{"compound": "La(OH)Se", "space_group": "P21/m", "method": "DFT-r2SCAN", "volume per atom [Å^3/atom]": 19.8}
{"compound": "C40 niobium disilicide", "experiment": "volume 14.60 Å³/atom (diffraction)", "method": "DFT-r2SCAN", "volume per atom [Å^3/atom]": 14.6}
{"compound": "B8Sc3Zr", "space_group": "P6/mmm", "method": "DFT-r2SCAN", "volume per atom [Å^3/atom]": 10.1}
{"compound": "BaPt2S4", "space_group": "P21/m", "method": "DFT-r2SCAN", "volume per atom [Å^3/atom]": 22.6}
{"compound": "CuLa2LiO2S2", "space_group": "P-4m2", "method": "DFT-r2SCAN", "volume per atom [Å^3/atom]": 17.1}
{"compound": "Cm4NiRh3", "space_group": "Pmm2", "method": "DFT-r2SCAN", "volume per atom [Å^3/atom]": 21.3}
{"compound": "AlCo2Y2", "space_group": "Immm", "method": "DFT-r2SCAN", "volume per atom [Å^3/atom]": 19.1}
{"compound": "AuLi3O2", "space_group": "P42/mnm", "method": "DFT-r2SCAN", "volume per atom [Å^3/atom]": 11.9}
{"compound": "YSc4Mg5", "space_group": "P4/mmm", "method": "DFT-r2SCAN", "volume per atom [Å^3/atom]": 24.2}
{"compound": "H8Mg7O16P2", "space_group": "P21/c", "experiment": "volume 8.90 Å³/atom (diffraction)", "method": "DFT-r2SCAN", "volume per atom [Å^3/atom]": 8.8}
{"compound": "CaPd6Sn", "space_group": "P-6m2", "method": "DFT-r2SCAN", "volume per atom [Å^3/atom]": 16.5}
{"compound": "HoRhSi", "space_group": "Pnma", "method": "DFT-r2SCAN", "volume per atom [Å^3/atom]": 17.6}